Computed values

Q: What does DFT-r2SCAN give for CoMnO2 [Pmn21]?
A: The V/N is 12.7 A^3/atom.

Task: estimate the DFT-r2SCAN result for AsCa2CuGe2 [R3m].
Answer: V/N 21.8 A^3/atom

Q: What does r²SCAN+rVV10 give for Ga2Se2Te [I41md]?
A: The V/N is 28.3 A^3/atom.
When it is measured, the volume is 28.26 Å³/atom (diffraction).

Task: estimate the OFR2 result for B2 CuPd [Pm-3m].
Answer: V/N 13.0 A^3/atom
When it is measured, the volume is 13.34 Å³/atom (diffraction).

Task: estimate the r²SCAN+U result for the nickel titanium oxide Ni3TiO5 [P3].
Answer: V/N 9.8 A^3/atom

Task: estimate the DFT-r2SCAN result for MgSi3 [Pbcm].
Answer: V/N 20.6 A^3/atom

Q: What does r²SCANh give for strontium samarium oxide [Pnma]?
A: The V/N is 15.4 A^3/atom.

Q: What does DFT-r2SCAN give for the bismuth rhodium oxide BiRhO4 [I41md]?
A: The V/N is 12.3 A^3/atom.

Q: What does DFT-r2SCAN give for SrSnC [P21/c]?
A: The V/N is 27.5 A^3/atom.

Q: What does r²SCAN+U give for the titanium vanadium oxide Ti2VO5 [C2/c]?
A: The V/N is 10.7 A^3/atom.

Task: estimate the r²SCAN+U result for the aluminum ruthenium oxide AlRuO4 [I41md].
Answer: V/N 9.8 A^3/atom

Task: estimate the r²SCAN+rVV10 result for BeSb2Si2 [C2/c].
Answer: V/N 23.3 A^3/atom

Task: estimate the DFT-r2SCAN result for SiN2 [Pa-3].
Answer: V/N 7.3 A^3/atom

Q: What does DFT-r2SCAN give for Ta2VN5 [P-1]?
A: The V/N is 12.3 A^3/atom.

Q: What does r²SCAN+rVV10 give for the cobalt aluminum sulfide Co2Al2S5 [Pc]?
A: The V/N is 18.8 A^3/atom.

Q: What does r²SCAN+rVV10 give for La2TiWS6 [P4/mcc]?
A: The V/N is 20.9 A^3/atom.

Task: estimate the DFT-r2SCAN result for BaLaNbO5 [P212121].
Answer: V/N 14.8 A^3/atom

Task: estimate the DFT-r2SCAN result for the barium molybdenum oxide BaMo2O6 [R3m].
Answer: V/N 15.4 A^3/atom

Task: estimate the DFT-r2SCAN result for CaMoFe [Cmcm].
Answer: V/N 23.4 A^3/atom

Q: What does DFT-r2SCAN give for Na2ZnGe [P63/mmc]?
A: The V/N is 21.5 A^3/atom.
Experimentally, Na2ZnGe (Cmcm) has a volume of 23.45 Å³/atom (167 K, diffraction).

Task: estimate the DFT-r2SCAN result for SrW2O7 [P-1].
Answer: V/N 15.3 A^3/atom

Task: estimate the DFT-r2SCAN result for the yttrium manganese scandium oxide YMn2ScO6 [P31m].
Answer: V/N 11.6 A^3/atom

Task: estimate the r²SCAN+rVV10 result for CuPtMo2S6 [P312].
Answer: V/N 17.8 A^3/atom

Q: What does r²SCAN+rVV10 give for TiMnRuAl intermetallic [F-43m]?
A: The V/N is 13.8 A^3/atom.

Q: What does DFT-PBEsol give for the beryllium nitride Be2N [P-3m1]?
A: The V/N is 8.1 A^3/atom.

Task: estimate the DFT-r2SCAN result for the zirconium ruthenium oxide Zr2RuO6 [P21/c].
Answer: V/N 11.4 A^3/atom

Task: estimate the r²SCAN+rVV10 result for the lanthanum hafnium oxide LaHfO [Pmma].
Answer: V/N 18.7 A^3/atom

Task: estimate the DFT-r2SCAN result for the lithium magnesium fluoride Li14MgF16 [I4/mmm].
Answer: V/N 8.4 A^3/atom

Q: What does DFT-r2SCAN give for the zirconium carbide Zr4C3 [C2/m]?
A: The V/N is 15.0 A^3/atom.

Task: estimate the DFT-r2SCAN result for the yttrium ruthenium vanadium oxide YRuVO6 [P2/c].
Answer: V/N 11.3 A^3/atom

Q: What does DFT-r2SCAN give for Sc6MnNi intermetallic [Amm2]?
A: The V/N is 21.2 A^3/atom.

Task: estimate the DFT-r2SCAN result for calcium metasilicate [Imma].
Answer: V/N 9.1 A^3/atom
Experiment gives CaSiO3 (P-1) a volume of 13.23 Å³/atom (diffraction).